We ran HSE06 on La substituting for Ba in Ba2TiSnO6 [Amm2] (1 in 6) and found that its calculated widest gap near the Fermi level is 3.401 eV and its calculated gap between filled and empty levels is 0.000 eV.

We ran MS1 on tetragonal magnesium cobalt hydride and found that its calculated widest gap near the Fermi level is 0.486 eV and its calculated gap between filled and empty levels is 0.486 eV. In experiments on it, the band gap is 2.0 eV (empty Mg p-states to valence band edge, X-ray absorption and emission).

We ran ωB97X on a neutral fluorine vacancy defect (VF) (site 1 of 2) in CaIrO3-type sodium zinc fluoride (simulation box of 30 atoms) (remark: doubtful) and found that its calculated widest gap near the Fermi level is 5.144 eV and its net spin moment of the cell is 1 μB.

When silver substituting for silicon (AgSi) in SiC2N4 [Pn-3m, no. 224] (1 in every 4 substituted) is calculated with HSE06, the calculated widest gap near the Fermi level is 3.320 eV, the calculated gap between filled and empty levels is 0.377 eV, the net spin moment of the cell is 1 μB and the largest spin moment on one atom is 0.084 μB.

We ran PBEsol0 on Be3CdZn3S7 [R3m] and found that its calculated widest gap near the Fermi level is 3.570 eV and its calculated gap between filled and empty levels is 3.570 eV.

When GdO2 [C2/m, no. 12] is calculated with RS-DDH, the calculated widest gap near the Fermi level is 5.873 eV, the calculated gap between filled and empty levels is 5.873 eV and the largest spin moment on one atom is 6.841 μB.

We ran HSE06 on a neutral gallium interstitial (Ga_i) in ordered Sc0.5Ga0.125Al0.375N [Cm, no. 8] (simulation box of 32 atoms) and found that its calculated widest gap near the Fermi level is 1.329 eV and its calculated gap between filled and empty levels is 0.000 eV.

We ran optB86b-vdW on a neutral He interstitial in Ba3SiO5 [P-43m] (36-atom cell) (remark: doubtful: the cells may differ in a second way, such as a distortion that only some of them made, so their differences needn't come from the stated change) and found that its calculated widest gap near the Fermi level is 3.325 eV and its calculated gap between filled and empty levels is 3.325 eV.

When S substituting for Se (5-fold site) in BaBiSe3 [P-1] (1 in 18) is calculated with PBEsol, the calculated widest gap near the Fermi level is 0.920 eV and the calculated gap between filled and empty levels is 0.920 eV. Experimentally, undoped BaBiSe3 (orthorhombic BaBiSe3 type, P212121) has a band gap of 0.9 eV (powder, 300 K, diffuse reflectance).

We ran LDA on a neutral Pb vacancy in K2PbZrTe4 [P2/m] (32-atom cell) and found that its calculated widest gap near the Fermi level is 0.407 eV and its calculated gap between filled and empty levels is 0.000 eV.

When a neutral rubidium interstitial (Rb_i) in RbNiInCl6 [P312, no. 149] (simulation box of 27 atoms) is calculated with RS-DDH, the calculated widest gap near the Fermi level is 4.361 eV, the calculated gap between filled and empty levels is 0.156 eV, the net spin moment of the cell is 5 μB and the largest spin moment on one atom is 1.492 μB.

When Te substituting for Ta in Ta2O5 [Cmmm] (12.5% Te) is calculated with HSE06, the calculated widest gap near the Fermi level is 1.827 eV and the calculated gap between filled and empty levels is 0.000 eV. As measured, undoped Ta2O5 (phase not stated) has a band gap of 3.9 eV.

When carbon substituting for oxygen (CO) (site 8 of 8) in bismuth tantalate [P-1, no. 2] (1 in every 16 substituted) is calculated with r2SCAN, the calculated widest gap near the Fermi level is 1.249 eV and the calculated gap between filled and empty levels is 1.249 eV. In the lab, undoped BiTaO4 (P-1) shows a band gap of 2.77 eV (powder, UV-visible diffuse reflectance).

When palladium substituting for nickel (PdNi) in Mg3NiO4 [Pm-3m, no. 221] (1 in every 8 substituted) is calculated with PBEsol0, the calculated widest gap near the Fermi level is 3.765 eV, the calculated gap between filled and empty levels is 3.765 eV, the net spin moment of the cell is 0.000 μB and the largest spin moment on one atom is 1.669 μB.

When a neutral Mg vacancy in CaMgPO4F [C2/c] (48-atom cell) is calculated with HLE16, the calculated widest gap near the Fermi level is 7.168 eV and the calculated gap between filled and empty levels is 0.030 eV.

We ran PBEsol on ordered Cs2Cd0.5Zn0.5Pb [C2/m, no. 12] and found that its calculated widest gap near the Fermi level is 0.358 eV and its calculated gap between filled and empty levels is 0.358 eV.